Relaxed structures from a DFT study of Fe on Al's site in AlSb (F-43m)

They can include metastable forms and reference structures, such as a clean host or a free molecule. Learned potentials proposed many of the starting structures, and made any amorphous part.

A periodic cell (Al26FeSb27, charge +1, net moment 4 μB), relaxed in HSE06:
54
Lattice="9.2372 0 -9.2372 0 9.2372 -9.2372 9.2372 9.2372 0" pbc="T T T"
Sb 10.745 10.729 -16.966
Sb 13.848 13.852 -16.931
Sb 16.925 16.905 -16.925
Al 12.313 9.26 -15.397
Al 15.391 12.325 -15.392
Sb 10.787 7.7 -13.853
Sb 13.855 10.778 -13.857
Sb 10.781 13.852 -13.862
Sb 13.855 16.931 -13.856
Sb 7.716 10.779 -13.847
Sb 16.929 13.854 -13.849
Al 9.231 3.086 -12.305
Al 6.165 6.173 -12.307
Al 12.318 6.163 -12.315
Al 9.249 9.237 -12.31
Al 15.395 9.26 -12.316
Al 12.32 12.324 -12.32
Sb 10.776 4.614 -10.774
Sb 7.705 7.701 -10.771
Sb 13.854 7.701 -10.784
Sb 16.96 10.735 -10.75
Sb 4.628 10.778 -10.759
Sb 10.78 10.785 -10.779
Sb 7.697 13.848 -10.777
Sb 13.862 13.852 -10.78
Sb 10.786 16.905 -10.784
Al 6.169 3.085 -9.238
Al 12.304 3.081 -9.23
Al 3.094 6.16 -9.216
Al 9.237 6.159 -9.236
Al 6.164 9.236 -9.226
Al 12.31 9.238 -9.246
Al 9.237 12.319 -9.235
Fe 9.233 18.436 -9.24
Sb 7.702 4.614 -7.696
Sb 4.622 7.701 -7.684
Sb 10.771 7.701 -7.702
Sb 7.694 10.783 -7.693
Sb 13.848 10.779 -7.712
Sb 10.78 13.847 -7.694
Al 6.161 0.051 -6.159
Al 3.081 3.086 -6.153
Al 9.249 3.081 -6.17
Al 6.161 6.163 -6.154
Al 12.309 6.17 -6.165
Al 9.227 9.237 -6.163
Al 0.016 6.159 -6.142
Sb 4.619 4.617 -4.617
Sb 7.69 7.701 -4.617
Sb 10.76 10.778 -4.624
Al 3.078 0.051 -3.075
Al 6.158 3.086 -3.08
Al 9.225 6.157 -3.093
Al 6.144 6.157 -0.016

A periodic cell (Al26FeSb27, net moment 5 μB), relaxed in HSE06:
54
Lattice="9.2372 0 -9.2372 0 9.2372 -9.2372 9.2372 9.2372 0" pbc="T T T"
Sb 10.747 10.749 -16.966
Sb 13.848 13.85 -16.936
Sb 16.925 16.92 -16.927
Al 9.241 6.157 -15.383
Al 12.308 9.259 -15.404
Al 9.245 12.307 -15.407
Al 15.39 12.317 -15.391
Sb 10.782 7.709 -13.857
Sb 7.701 10.785 -13.853
Sb 13.854 10.776 -13.857
Sb 10.776 13.85 -13.862
Sb 16.935 13.851 -13.85
Sb 13.856 16.928 -13.855
Al 9.234 3.073 -12.303
Al 6.164 6.155 -12.31
Al 12.315 6.166 -12.314
Al 9.239 9.238 -12.315
Al 15.4 9.259 -12.309
Al 12.321 12.317 -12.32
Sb 10.778 4.62 -10.776
Sb 7.7 7.701 -10.774
Sb 13.856 7.709 -10.78
Sb 4.623 10.785 -10.774
Sb 10.779 10.782 -10.779
Sb 7.702 13.863 -10.773
Sb 13.862 13.851 -10.775
Sb 10.786 16.92 -10.784
Sb 16.96 10.754 -10.75
Al 6.169 3.072 -9.236
Al 12.304 3.07 -9.233
Al 3.091 6.156 -9.229
Al 9.238 6.156 -9.235
Al 15.383 6.155 -9.241
Al 6.16 9.239 -9.235
Al 12.316 9.24 -9.237
Al 9.238 12.315 -9.236
Fe 9.234 18.434 -9.239
Sb 7.698 4.619 -7.694
Sb 4.62 7.708 -7.691
Sb 10.776 7.702 -7.697
Sb 7.696 10.783 -7.694
Sb 13.853 10.785 -7.696
Sb 10.774 13.862 -7.698
Al 6.157 0.018 -6.154
Al 3.078 3.089 -6.156
Al 6.162 6.166 -6.156
Al 12.312 6.153 -6.162
Al 9.236 9.239 -6.156
Sb 4.62 4.628 -4.617
Sb 7.694 7.709 -4.614
Sb 10.775 10.785 -4.619
Al 3.082 0.019 -3.079
Al 6.162 3.088 -3.077
Al 9.237 6.155 -3.09

A periodic cell (Al26FeSb27, charge -1, net moment 4 μB), relaxed in HSE06:
54
Lattice="9.2372 0 -9.2372 0 9.2372 -9.2372 9.2372 9.2372 0" pbc="T T T"
Al 12.301 12.3 -18.451
Al 15.394 15.396 -18.44
Sb 10.745 10.769 -16.965
Sb 13.844 13.847 -16.935
Sb 16.927 16.931 -16.93
Al 12.294 9.273 -15.416
Al 9.262 12.301 -15.409
Al 15.392 12.318 -15.389
Al 12.317 15.389 -15.391
Al 18.442 15.399 -15.399
Al 15.401 18.458 -15.402
Sb 10.774 7.7 -13.871
Sb 7.694 10.783 -13.861
Sb 13.854 10.771 -13.857
Sb 10.774 13.848 -13.863
Sb 13.856 16.938 -13.855
Sb 16.937 13.851 -13.848
Al 12.31 6.171 -12.311
Al 9.238 9.239 -12.325
Al 15.414 9.275 -12.295
Al 6.166 12.325 -12.312
Al 12.32 12.317 -12.321
Al 18.452 12.305 -12.303
Al 9.273 15.399 -12.31
Al 15.395 15.391 -12.318
Al 12.313 18.459 -12.307
Sb 10.777 4.615 -10.776
Sb 7.699 7.702 -10.777
Sb 13.869 7.7 -10.774
Sb 4.618 10.785 -10.78
Sb 10.774 10.78 -10.774
Sb 16.962 10.776 -10.751
Sb 13.865 13.848 -10.777
Sb 7.699 13.876 -10.774
Sb 10.786 16.932 -10.779
Al 15.408 12.303 -9.259
Al 12.318 15.397 -9.267
Al 9.237 6.152 -9.235
Al 6.152 9.237 -9.235
Al 12.325 9.239 -9.236
Al 9.238 12.33 -9.235
Fe 9.232 18.426 -9.241
Sb 7.697 4.613 -7.695
Sb 4.608 7.699 -7.695
Sb 10.778 7.703 -7.696
Sb 7.701 10.781 -7.698
Sb 13.859 10.785 -7.692
Sb 10.779 13.875 -7.696
Al 3.075 3.087 -6.159
Al 6.169 6.171 -6.159
Al 9.238 9.238 -6.147
Sb 4.62 4.633 -4.617
Sb 7.702 7.702 -4.599
Sb 10.782 10.783 -4.611

A periodic cell (Al26FeSb27, charge -2, net moment 3 μB), relaxed in HSE06:
54
Lattice="9.2372 0 -9.2372 0 9.2372 -9.2372 9.2372 9.2372 0" pbc="T T T"
Al 12.287 12.289 -18.425
Al 15.422 15.418 -18.413
Sb 10.728 10.735 -16.985
Sb 16.975 16.979 -16.971
Sb 13.851 13.85 -16.943
Al 12.284 9.292 -15.426
Al 9.287 12.287 -15.425
Al 15.385 12.319 -15.384
Al 12.32 15.381 -15.391
Al 18.415 15.416 -15.42
Al 15.416 18.42 -15.417
Sb 10.774 7.697 -13.879
Sb 7.69 10.785 -13.877
Sb 13.855 10.761 -13.856
Sb 10.767 13.849 -13.861
Sb 13.856 16.935 -13.856
Sb 16.943 13.852 -13.85
Al 12.312 6.177 -12.309
Al 9.234 9.239 -12.337
Al 15.427 9.296 -12.282
Al 6.168 12.318 -12.307
Al 12.325 12.317 -12.326
Al 18.426 12.29 -12.286
Al 9.299 15.418 -12.289
Al 15.391 15.383 -12.318
Al 12.296 18.42 -12.294
Sb 10.784 4.608 -10.782
Sb 7.7 7.7 -10.775
Sb 13.881 7.699 -10.772
Sb 4.6 10.786 -10.783
Sb 10.774 10.775 -10.775
Sb 7.698 13.884 -10.776
Sb 13.859 13.85 -10.768
Sb 16.986 10.738 -10.726
Sb 10.74 16.98 -10.737
Al 15.423 12.289 -9.286
Al 12.291 15.418 -9.295
Al 9.237 6.137 -9.235
Al 6.139 9.238 -9.238
Al 12.337 9.239 -9.234
Al 9.237 12.334 -9.236
Fe 9.236 18.456 -9.238
Sb 7.69 4.606 -7.689
Sb 4.595 7.699 -7.698
Sb 10.775 7.701 -7.699
Sb 7.699 10.776 -7.697
Sb 13.875 10.786 -7.689
Sb 10.778 13.882 -7.696
Al 6.167 6.179 -6.162
Al 12.31 12.318 -6.163
Al 9.24 9.238 -6.136
Sb 4.621 4.629 -4.618
Sb 7.701 7.701 -4.59
Sb 10.784 10.786 -4.597

A periodic cell (Al26FeSb27, charge -3, net moment 4 μB), relaxed in HSE06:
54
Lattice="9.2372 0 -9.2372 0 9.2372 -9.2372 9.2372 9.2372 0" pbc="T T T"
Al 12.293 12.289 -18.426
Al 15.423 15.42 -18.412
Sb 10.743 10.748 -16.968
Sb 16.978 16.982 -16.972
Sb 13.853 13.855 -16.942
Al 12.292 9.278 -15.419
Al 9.284 12.289 -15.418
Al 15.384 12.309 -15.379
Al 12.324 15.381 -15.388
Al 18.417 15.415 -15.419
Al 15.421 18.427 -15.421
Sb 10.779 7.699 -13.878
Sb 7.694 10.781 -13.863
Sb 13.854 10.769 -13.857
Sb 10.769 13.855 -13.86
Sb 16.945 13.859 -13.851
Sb 13.857 16.955 -13.854
Al 12.313 6.167 -12.31
Al 9.243 9.223 -12.327
Al 15.421 9.287 -12.29
Al 6.176 12.319 -12.298
Al 12.329 12.309 -12.329
Al 18.425 12.289 -12.293
Al 9.298 15.419 -12.29
Al 15.389 15.379 -12.322
Al 12.291 18.427 -12.289
Sb 10.784 4.611 -10.785
Sb 7.695 7.701 -10.777
Sb 13.882 7.701 -10.778
Sb 4.612 10.781 -10.779
Sb 10.781 10.788 -10.782
Sb 7.706 13.894 -10.767
Sb 13.858 13.858 -10.766
Sb 16.973 10.749 -10.739
Sb 10.738 16.981 -10.734
Al 15.418 12.289 -9.287
Al 12.291 15.415 -9.293
Fe 9.239 0.007 -9.235
Al 9.236 6.134 -9.238
Al 6.146 9.223 -9.228
Al 12.328 9.225 -9.245
Al 9.236 12.314 -9.237
Sb 7.688 4.612 -7.691
Sb 4.596 7.697 -7.694
Sb 10.777 7.701 -7.698
Sb 7.691 10.788 -7.692
Sb 13.864 10.781 -7.695
Sb 10.769 13.89 -7.705
Al 6.164 6.166 -6.159
Al 12.3 12.316 -6.174
Al 9.229 9.225 -6.146
Sb 4.618 4.621 -4.618
Sb 7.696 7.702 -4.592
Sb 10.779 10.781 -4.609

A periodic cell (Al26FeSb27, charge +1, net moment 4 μB), relaxed in DD-RSH-CAM with forces of up to 0.14 eV/Å left:
54
Lattice="9.2372 0 -9.2372 0 9.2372 -9.2372 9.2372 9.2372 0" pbc="T T T"
Sb 10.77 10.755 -16.94
Sb 13.85 13.853 -16.925
Sb 16.894 16.862 -16.89
Al 9.252 6.152 -15.37
Al 12.317 9.271 -15.394
Al 9.259 12.329 -15.402
Al 15.39 12.326 -15.391
Sb 10.792 7.699 -13.855
Sb 13.855 10.778 -13.857
Sb 10.787 13.853 -13.861
Sb 13.855 16.926 -13.856
Sb 7.719 10.781 -13.85
Sb 16.922 13.855 -13.85
Al 9.218 3.097 -12.31
Al 6.166 6.176 -12.305
Al 12.317 6.164 -12.314
Al 9.25 9.237 -12.313
Al 15.393 9.272 -12.318
Al 12.321 12.325 -12.32
Sb 10.777 4.609 -10.776
Sb 7.707 7.702 -10.769
Sb 13.857 7.701 -10.788
Sb 4.625 10.781 -10.756
Sb 10.78 10.783 -10.778
Sb 16.936 10.762 -10.776
Sb 7.696 13.847 -10.779
Sb 13.86 13.854 -10.786
Sb 10.82 16.862 -10.817
Al 6.165 3.096 -9.252
Al 12.309 3.091 -9.219
Al 3.102 6.153 -9.218
Al 9.237 6.155 -9.236
Al 6.162 9.236 -9.224
Al 12.313 9.238 -9.248
Al 9.237 12.321 -9.235
Fe 9.232 18.423 -9.241
Sb 7.7 4.609 -7.695
Sb 4.62 7.699 -7.68
Sb 10.769 7.701 -7.704
Sb 7.694 10.782 -7.693
Sb 13.851 10.781 -7.716
Sb 10.781 13.846 -7.692
Al 6.157 0.055 -6.155
Al 3.081 3.085 -6.153
Al 6.162 6.164 -6.155
Al 12.308 6.173 -6.167
Al 9.226 9.237 -6.16
Sb 4.619 4.617 -4.617
Sb 7.686 7.701 -4.615
Sb 10.756 10.781 -4.621
Al 3.081 0.055 -3.079
Al 6.158 3.086 -3.08
Al 9.226 6.15 -3.102
Al 6.137 6.151 -0.014

A periodic cell (Al26FeSb27, net moment 5 μB), relaxed in DD-RSH-CAM with forces of up to 0.10 eV/Å left:
54
Lattice="9.2372 0 -9.2372 0 9.2372 -9.2372 9.2372 9.2372 0" pbc="T T T"
Al 12.308 12.318 -18.461
Sb 10.77 10.774 -16.942
Sb 13.85 13.851 -16.93
Sb 16.896 16.874 -16.894
Al 9.244 6.148 -15.371
Al 12.311 9.268 -15.401
Al 9.253 12.318 -15.403
Al 15.389 12.315 -15.39
Sb 10.787 7.709 -13.858
Sb 7.706 10.789 -13.853
Sb 13.853 10.776 -13.857
Sb 10.783 13.851 -13.86
Sb 16.928 13.852 -13.852
Sb 13.856 16.92 -13.855
Al 9.223 3.085 -12.308
Al 6.168 6.156 -12.306
Al 12.315 6.167 -12.313
Al 9.242 9.237 -12.317
Al 15.397 9.27 -12.312
Al 12.322 12.316 -12.321
Sb 10.779 4.617 -10.778
Sb 7.703 7.703 -10.771
Sb 13.858 7.71 -10.785
Sb 4.623 10.789 -10.769
Sb 10.78 10.781 -10.778
Sb 16.937 10.779 -10.774
Sb 7.701 13.861 -10.774
Sb 13.86 13.852 -10.781
Sb 10.818 16.874 -10.815
Al 6.165 3.084 -9.247
Al 3.102 6.148 -9.226
Al 15.373 6.148 -9.244
Al 9.238 6.151 -9.235
Al 6.158 9.237 -9.232
Al 12.318 9.239 -9.239
Al 9.238 12.315 -9.236
Fe 9.233 18.422 -9.241
Sb 7.697 4.617 -7.694
Sb 4.619 7.708 -7.686
Sb 10.773 7.704 -7.701
Sb 7.696 10.782 -7.694
Sb 13.854 10.789 -7.702
Sb 10.775 13.86 -7.697
Al 6.153 0.029 -6.15
Al 3.079 3.09 -6.155
Al 6.163 6.167 -6.157
Al 12.307 6.155 -6.167
Al 9.234 9.238 -6.155
Sb 4.62 4.628 -4.617
Sb 7.689 7.711 -4.612
Sb 10.769 10.789 -4.618
Al 3.086 0.03 -3.083
Al 6.161 3.09 -3.078
Al 9.234 6.147 -3.101

A periodic cell (Al26FeSb27, charge -1, net moment 4 μB), relaxed in DD-RSH-CAM:
54
Lattice="9.2372 0 -9.2372 0 9.2372 -9.2372 9.2372 9.2372 0" pbc="T T T"
Al 12.301 12.304 -18.447
Al 15.391 15.397 -18.444
Sb 10.781 10.781 -16.934
Sb 13.847 13.847 -16.944
Sb 16.9 16.915 -16.91
Al 12.304 9.269 -15.409
Al 9.264 12.302 -15.413
Al 15.385 12.319 -15.385
Al 12.318 15.382 -15.39
Al 18.445 15.404 -15.399
Al 15.395 18.452 -15.396
Sb 10.774 7.705 -13.868
Sb 7.695 10.785 -13.867
Sb 13.854 10.762 -13.856
Sb 10.762 13.849 -13.86
Sb 16.947 13.85 -13.852
Sb 13.856 16.938 -13.855
Al 12.312 6.173 -12.313
Al 9.234 9.24 -12.324
Al 15.405 9.27 -12.303
Al 6.167 12.321 -12.309
Al 12.325 12.32 -12.326
Al 18.449 12.305 -12.299
Al 9.27 15.404 -12.308
Al 15.394 15.384 -12.32
Al 12.319 18.453 -12.313
Sb 10.782 4.615 -10.78
Sb 7.696 7.697 -10.777
Sb 13.865 7.705 -10.773
Sb 4.611 10.787 -10.778
Sb 10.78 10.783 -10.779
Sb 16.926 10.787 -10.781
Sb 13.863 13.849 -10.767
Sb 7.701 13.876 -10.772
Sb 10.815 16.916 -10.798
Al 15.41 12.307 -9.261
Al 12.322 15.397 -9.264
Al 9.238 6.147 -9.236
Al 6.152 9.241 -9.239
Al 12.323 9.241 -9.232
Al 9.238 12.324 -9.236
Fe 9.232 18.435 -9.241
Sb 7.694 4.616 -7.692
Sb 4.612 7.704 -7.698
Sb 10.778 7.697 -7.693
Sb 7.696 10.783 -7.692
Sb 13.865 10.787 -7.694
Sb 10.776 13.876 -7.699
Al 6.165 6.173 -6.157
Al 12.311 12.322 -6.161
Al 9.241 9.241 -6.147
Sb 4.62 4.628 -4.616
Sb 7.703 7.706 -4.603
Sb 10.781 10.786 -4.605

A periodic cell (Al26FeSb27, charge -2, net moment 3 μB), relaxed in DD-RSH-CAM with forces of up to 0.12 eV/Å left:
54
Lattice="9.2372 0 -9.2372 0 9.2372 -9.2372 9.2372 9.2372 0" pbc="T T T"
Al 12.305 12.307 -18.439
Al 15.4 15.395 -18.431
Sb 10.786 10.802 -16.923
Sb 13.85 13.853 -16.936
Sb 16.918 16.914 -16.914
Al 12.302 9.273 -15.408
Al 9.271 12.308 -15.405
Al 12.313 15.384 -15.397
Al 18.436 15.395 -15.398
Al 15.401 18.435 -15.4
Sb 10.775 7.703 -13.872
Sb 7.694 10.786 -13.87
Sb 13.855 10.773 -13.857
Sb 10.774 13.853 -13.859
Sb 16.936 13.855 -13.852
Sb 13.855 16.931 -13.856
Al 12.316 6.17 -12.312
Al 9.237 9.236 -12.329
Al 15.408 9.276 -12.301
Al 6.166 12.315 -12.308
Al 12.319 12.307 -12.32
Al 18.441 12.311 -12.307
Al 9.279 15.397 -12.31
Al 15.397 15.384 -12.313
Al 12.312 18.435 -12.309
Sb 10.783 4.617 -10.782
Sb 7.705 7.704 -10.773
Sb 13.875 7.704 -10.772
Sb 4.605 10.785 -10.778
Sb 10.772 10.778 -10.769
Sb 16.925 10.807 -10.79
Sb 7.699 13.881 -10.774
Sb 13.859 13.853 -10.775
Sb 10.797 16.916 -10.793
Al 15.404 12.308 -9.272
Al 12.314 15.394 -9.277
Al 9.236 6.139 -9.235
Al 6.148 9.232 -9.238
Al 12.331 9.236 -9.235
Al 9.238 12.326 -9.235
Fe 9.234 18.461 -9.239
Sb 7.69 4.615 -7.69
Sb 4.601 7.704 -7.698
Sb 10.773 7.706 -7.704
Sb 7.703 10.778 -7.702
Sb 13.87 10.787 -7.692
Sb 10.778 13.88 -7.697
Al 6.163 6.172 -6.158
Al 6.154 12.309 -6.154
Al 12.311 12.315 -6.161
Al 9.239 9.234 -6.145
Sb 4.621 4.628 -4.617
Sb 7.701 7.706 -4.597
Sb 10.78 10.785 -4.602

A periodic cell (Al26FeSb27, charge -3, net moment 2 μB), relaxed in DD-RSH-CAM:
54
Lattice="9.2372 0 -9.2372 0 9.2372 -9.2372 9.2372 9.2372 0" pbc="T T T"
Al 12.312 12.321 -18.446
Al 15.411 15.396 -18.445
Sb 10.795 10.813 -16.914
Sb 13.867 13.859 -16.938
Sb 16.928 16.93 -16.917
Al 12.299 9.252 -15.406
Al 9.271 12.315 -15.393
Al 15.387 12.309 -15.383
Al 12.32 15.375 -15.397
Al 18.448 15.396 -15.404
Al 15.396 18.454 -15.398
Sb 10.776 7.698 -13.865
Sb 7.705 10.779 -13.862
Sb 13.854 10.763 -13.858
Sb 16.943 13.864 -13.861
Sb 13.855 16.942 -13.855
Sb 10.771 13.865 -13.844
Al 12.315 6.17 -12.306
Al 9.24 9.227 -12.319
Al 15.41 9.26 -12.305
Al 6.156 12.299 -12.317
Al 12.323 12.305 -12.328
Al 18.442 12.315 -12.318
Al 9.265 15.4 -12.305
Al 15.394 15.375 -12.319
Al 12.316 18.459 -12.317
Sb 10.781 4.614 -10.785
Sb 7.693 7.699 -10.774
Sb 13.877 7.702 -10.769
Sb 4.609 10.784 -10.765
Sb 10.779 10.782 -10.78
Sb 16.922 10.81 -10.792
Sb 7.695 13.865 -10.781
Sb 13.847 13.861 -10.771
Sb 10.79 16.933 -10.79
Al 15.401 12.32 -9.266
Al 12.3 15.393 -9.261
Fe 9.241 0.015 -9.233
Al 9.238 6.138 -9.24
Al 6.154 9.23 -9.233
Al 12.322 9.228 -9.243
Al 9.235 12.308 -9.239
Sb 7.697 4.617 -7.689
Sb 4.603 7.7 -7.701
Sb 10.779 7.699 -7.697
Sb 7.691 10.786 -7.69
Sb 13.865 10.781 -7.707
Sb 10.776 13.861 -7.69
Al 6.163 6.168 -6.162
Al 9.231 9.23 -6.157
Al 12.319 12.299 -6.159
Sb 4.616 4.633 -4.615
Sb 7.699 7.704 -4.602
Sb 10.768 10.781 -4.611
